Crystal; Space group; Case; Theory; Remark; Result; experiment
Cu₇Hg₃; C2/m; +3% uniaxial strain along [001]; r²SCAN; -; "N(E) within ~0.2 eV of E_F 0.264 states/eV per atom; uniaxial stress σ (positive in tension) 1.512 GPa"; -
Sn₅CdTe₆; C2/m; +1% biaxial strain in the (001) plane; GGA-PBEsol; -; "E(ε) − E(0) 1.087 meV atom⁻¹; mean in-plane normal stress in the tension-positive convention 0.586 GPa"; -
XeC₂O₄F₂; C2/m; at 1.5 GPa; rVV10; -; m_e* 2.05 m0; -
MnK₂Cl₄Br₂; I4/mmm; -; PBEsol+DMFT; -; "largest lasting magnetic moment of any d shell in the paramagnetic regime 3.258 μB; largest instantaneous d-shell magnetic moment 3.471 μB"; -
calcite-type iron borate; -; +2% uniaxial strain along [0001]; GGA-PBEsol; -; mean atomic volume 8.9 Å3/atom; unstrained FeBO3 (R-3c): volume 8.95 Å³/atom (diffraction)
Ta2Ni2AlIn; P-4m2; on the lattice of Ta2Pt2AlIn; HSE; -; "elastic stiffness constant C33 169.9 GPa; elastic stiffness constant C44 62.33 GPa; isotropic Poisson ratio (VRH) 0.194; longitudinal acoustic velocity (polycrystalline average) 4.337 km/s; transverse sound velocity v_t of the polycrystalline aggregate 2.672 km/s; Debye temperature Θ_D from the average sound velocity 328.5 K"; -
NiCo₅O₈; F-43m; -; GGA-PBEsol; doubtful: the cell isn't fully relaxed; mean atomic volume 9.0 Å3/atom; -
Al₂Co₃Si; P-3m1; -; PET-OMat-S (machine-learned potential); -; wavenumber of the lowest-lying optical phonon at the Brillouin zone centre (negative if imaginary) 196.1 cm⁻¹; -
SiS; Cmc21; +1.5% uniaxial strain along [100]; rVV10; -; "lattice parameter a 3.408 Å; lattice constant b 13.28 Å; c-axis lattice parameter 3.972 Å; calculated density 2.222 g/cm3; mean nearest-neighbor separation 2.190 Å; shortest S nearest-neighbour distance 2.190 Å"; unstrained SiS (phase not stated): density 1.85 g/cm³
Ru₃Cr; Pmm2; -; GGA-PBEsol; -; "N(E) within ~0.2 eV of E_F 0.980 states/eV per atom; Fermi velocity averaged over the Fermi surface 3.917 10⁵ m/s"; -
Ba₃SiAlSn₂; Imm2; -; GGA-PBEsol; -; formation energy from the elements -0.58 eV per atom; -
MnNb2S4Se2; P3m1; spins alternating (0001) planes; HSE; doubtful: it includes the strain energy of another functional's geometry; total energy relative to the ferromagnetically initialized calculation 8.39 meV per Mn atom; -
FeCrH; Pmma; -; GGA-PBEsol; -; calculated band gap E_g 0.00 eV; -
4H-tin disulfide; -; at 6 GPa; rev-vdW-DF2; -; median of the energy distribution of optical transitions 4.567 eV; -
Hf2Zr2S7Se; P3m1; -; HSE06+D3; -; "lattice parameter a 3.652 Å; c-axis lattice parameter 24.24 Å; calculated density 4.999 g/cm3; mean nearest-neighbor separation 2.555 Å; shortest Zr nearest-neighbour distance 2.540 Å; longest Zr bond length in the first coordination shell 2.671 Å"; -
NbWHfC₃; P3m1; -; GGA-PBEsol; -; N(E) within ~0.2 eV of E_F 0.345 states/eV per atom; -
CsRbIrCl4Br2; I-4m2; +3.6% biaxial strain in the (001) plane, other dimensions held; optB88-vdW; doubtful: the smearing may have much effect on the result; total magnetic moment per atom 0.00 Bohr magnetons per atom; -
ordered ZnS₀.₂₅Te₀.₇₅; P3m1; -; GAM; -; wavenumber of the lowest-lying optical phonon at the Brillouin zone centre (negative if imaginary) 41.43 cm⁻¹; -
MgTaBi; P4/nmm; -; GGA-PBEsol; doubtful: the cell is unstable against strain in DFT; "elastic stiffness constant C11 84.67 GPa; elastic stiffness constant C12 109.0 GPa; elastic stiffness constant C13 46.69 GPa; elastic stiffness constant C33 126.5 GPa; elastic stiffness constant C44 11.03 GPa"; -
Al₂Cu₄NiTi; Pmmm; -; SevenNet-0 (machine-learned potential); doubtful: it relaxed to a cell whose proportions differ from the given one's by over 8%; wavenumber of the lowest-lying optical phonon at the Brillouin zone centre (negative if imaginary) 93.46 cm⁻¹; -
ScTiPbN; P-6m2; -; GGA-PBEsol; -; mean atomic volume 15.8 Å3/atom; -
alpha-magnesium sesquicarbide; -; -2% biaxial strain in the (001) plane; LMBJ; -; m_e* 0.52 m0; -
PbSnBeSe3; I4mm; -; r²SCAN; -; formation energy from the elements -0.40 eV per atom; -
Y6FeAs2; P-62m; -; HSE; -; calculated band gap E_g 0.00 eV; -
ZrSSe; Pmn21; -; rVV10; -; mean atomic volume 25.0 Å3/atom; -
MgSnSe₂; Pmmn; -; HSE06+BSE; -; median of the energy distribution of optical transitions 2.450 eV; -
HgPbSe₂; P3m1; -; PET-OMAD-S (machine-learned potential); without LO-TO splitting; maximum zone-center phonon frequency (no LO-TO splitting) 184 cm⁻¹; -
N (nitrogen); C2/c; at 4 GPa; HSE06+D3; -; calculated band gap E_g 8.87 eV; N2 (Pa-3): optical gap 8.5 eV (film, 6 K, VUV absorption)
In₅CuNi₂; Imm2; at 8 GPa; PET-OMAD-S (machine-learned potential); -; mean atomic volume 17.5 Å3/atom; -
C₆H₂₂F₄N₂Sn; P-1; -; r²SCAN; -; "mean high-frequency relative permittivity 2.265; polarization-averaged long-wavelength refractive index 1.505"; -
BaInCuS3; Cmcm; -; WC; -; m_e* 0.18 m0; -
In₄RhLaSi₂; P4/mmm; -; PET-MAD-S 1.6 (machine-learned potential); -; wavenumber of the lowest-lying optical phonon at the Brillouin zone centre (negative if imaginary) 47.76 cm⁻¹; -